DFT results

tetragonal Ba2NiO3F (P4/nmm) / hybrid DFT (HSE06) / min. optical phonon freq. at Γ (imag. as negative) 43.07 cm⁻¹
γ-Ge2SiN4, -1.5% biaxial strain in the (001) plane / DFT (PBEsol) / total energy per atom referenced to zero strain 6.815 meV atom⁻¹ / ⟨σ∥⟩ (tension positive) -7.738 GPa
hexagonal TiMoMgC (P63mc) / r2SCAN+SOC / average volume per atom 14.7 Å3/atom
delta′-Ti2N / OFR2 / average volume per atom 12.5 Å3/atom [measured: volume 12.58 Å³/atom (diffraction)]
rock-salt NbC, +1.6% biaxial strain in the (110) plane / WC / N(E) within ~0.2 eV of EF 0.380 states/eV per atom / mean carrier speed at the Fermi energy 7.783 10⁵ m/s
CdHgZn2Te4 (Pm) / Stillinger-Weber (force field) / average volume per atom 30.9 Å3/atom
orthorhombic CaCu2O3 (Cmmm) / hybrid DFT (HSE06) / formation energy from the elements -1.27 eV/atom
rhombohedral Mn2V3GaS8 (R-3m) / DFT (PBEsol) (remark: not the ground state) / formation energy from the elements -0.74 eV/atom
rhombohedral Mg2Cd5Te7 (R3m) / DFT (r2SCAN) / unit-cell parameter a 4.621 Å / c lattice constant 79.05 Å / D_calc 5.124 g/cm3 / mean NN distance 2.821 Å
cubic perovskite CaMnO3 / optB88-vdW (remark: not the ground state) / magnetic moment 0.60 μ_B/atom
hexagonal Ru10CuPd (P-6m2) / MACE-MPA-0 (machine-learned potential) / formation energy from the elements 0.09 eV/atom
tetragonal CsAlF4 (P4/mbm), on the lattice of RbAlF4 / PET-OMat-S+D3(BJ) (machine-learned potential) / highest zone-center phonon frequency of the computed cell 694.5 cm⁻¹
cubic Se (Pm-3m) / HSE03 / average volume per atom 21.9 Å3/atom [measured: Se (P21/c): volume 30.13 Å³/atom (diffraction)]
cubic Sr3NiO (Pm-3m) / LDA+U / bulk modulus B 50 GPa
orthorhombic Ni2CuSn (Ama2), at 4 GPa / DFT (PBEsol) / average volume per atom 12.5 Å3/atom [measured: Ni2CuSn (Fm-3m) at ambient pressure: volume 13.05 Å³/atom (diffraction)]
tetragonal Li2O (P42/mnm) / MACE-MPA-0 (machine-learned potential) / average volume per atom 9.8 Å3/atom [measured: Li2O (Fm-3m): volume 8.26 Å³/atom (diffraction)]
orthorhombic Au2Cu3 (Fdd2) / DFT (PBEsol) / average volume per atom 13.8 Å3/atom
trigonal ZrPd2O6 (P-31m) / MACE-MPA-0+D3(BJ) (machine-learned potential) / min. optical phonon freq. at Γ (imag. as negative) 154.5 cm⁻¹
monoclinic Ag2HgSiSTe3 (Cm) / AM05 / calculated smallest valence-to-conduction band gap at the same k-point 0.365 eV
trigonal PdCo3Ni4Ge4 (P3m1) / rMS-RPBEl (remark: doubtful: it includes the strain energy of another functional's geometry) / formation energy from the elements -0.20 eV/atom
cubic Hf2SiGe (Fm-3m), at 12 GPa / optB88-vdW / average volume per atom 17.0 Å3/atom
rhombohedral Ca4N2BrI (R-3m) / r2SCAN+rVV10 / calculated Eg 2.69 eV
tetragonal MnRu3Al2 (P4/mmm) / DFT (PBEsol) (remark: not the ground state) / magnetic moment 0.36 μ_B/atom
trigonal Nb2RhCu3Al2 (P3m1), on the lattice of Hf2RhCu3Al2 / optPBE-vdW / N(E) within ~0.2 eV of EF 0.494 states/eV per atom
triclinic C6H12Cl2HgN4Se3 (P-1) / DD-r2SCANH / calculated smallest valence-to-conduction band gap at the same k-point 4.613 eV
monoclinic SnSi4O9 (C2), at 4.5 GPa / AM05 / calculated smallest valence-to-conduction band gap at the same k-point 3.474 eV
rock-salt KBr (Fm-3m), +1.5% uniaxial strain along [111] / evGW0@r2SCAN / calculated smallest valence-to-conduction band gap at the same k-point 7.716 eV [measured: unstrained KBr (Fm-3m): band gap 7.5 eV]
cubic ZrS2 (Fd-3m) / evGW0@PBEsol / calculated smallest valence-to-conduction band gap at the same k-point 1.495 eV
rhombohedral MgZnC2N4 (R-3m) / WC (remark: doubtful) / hole effective mass mh* harmonically averaged over directions 1.374 mₑ
rhombohedral TlSnBi (R3m) / hybrid DFT (HSE06) / N(E) within ~0.2 eV of EF 0.305 states/eV per atom / mean carrier speed at the Fermi energy 7.408 10⁵ m/s
stannite Cu2CdGeSe4, +2.4% uniaxial strain along [110] / MACE-MPA-0 (machine-learned potential) / average volume per atom 24.2 Å3/atom
trigonal SiGe3 (P3m1) / LAK (remark: doubtful: it includes the strain energy of another functional's geometry) / formation energy from the elements 0.04 eV/atom